With AM05, we obtain for CdHfN2 in I-42d, #122 (remark: doubtful: it includes the strain energy of another functional's geometry) a formation energy from the elements of -0.73 eV/atom.
With PET-OMat-S (machine-learned potential), we obtain for silicon(IV) selenide in Pa-3, #205 (remark: doubtful: it includes the strain energy of another functional's geometry) a formation energy from the elements of 0.04 eV/atom. In the lab, SiSe2 (Ibam) shows a formation enthalpy of -180 kJ/mol (298 K, thermochemical tables).
With RPA@r²SCAN, we obtain for ordered W0.5Mo0.5Ru in P4/mmm, #123 a formation energy from the elements of 0.09 eV/atom.
Calculations on CoAl5 in I4/mcm, #140 with r²SCAN+rVV10 yield a formation energy from the elements of -0.23 eV/atom.
Calculations on Ga3AlNAs3 in Pmm2 with GGA-PBEsol yield a formation energy from the elements of -0.29 eV/atom.
Calculations on YRuIr in Imma with r²SCAN yield a formation energy from the elements of -0.62 eV/atom.
Calculations on ordered PbGe3.5Si1.5 in P3m1, #156 with r²SCAN yield a formation energy from the elements of 0.19 eV/atom.
Calculations on AsPO4 in Cmcm, #63 with GGA-PBEsol yield a formation energy from the elements of -1.78 eV/atom.
With r²SCAN+rVV10, we obtain for TiCoSi in P-62m, #189 a formation energy from the elements of -0.76 eV/atom.
With r²SCAN, we obtain for Ta2MoRh in P4/mmm a formation energy from the elements of -0.36 eV/atom.
With OFR2, we obtain for BaP4 in P21/c, #14 (remark: doubtful: it includes the strain energy of another functional's geometry) a formation energy from the elements of -0.49 eV/atom.
Calculations on Cu2TlBSe4 in I-4, #82 with GGA-PBEsol yield a formation energy from the elements of -0.14 eV/atom.
Calculations on Ta4Nb3 in R-3m, #166 with HSE yield a formation energy from the elements of 0.00 eV/atom.
With GGA-PBEsol, we obtain for In2AlPSb2 in I-4m2 a formation energy from the elements of -0.10 eV/atom.
Calculations on GaAl2BN4 in I-42m, #121 with PET-MAD-S 1.6 (machine-learned potential) yield a formation energy from the elements of -1.16 eV/atom.
Calculations on Sn2OFBr in Cmme, #67 with r²SCAN+D3(BJ)-ATM yield a formation energy from the elements of -1.59 eV/atom.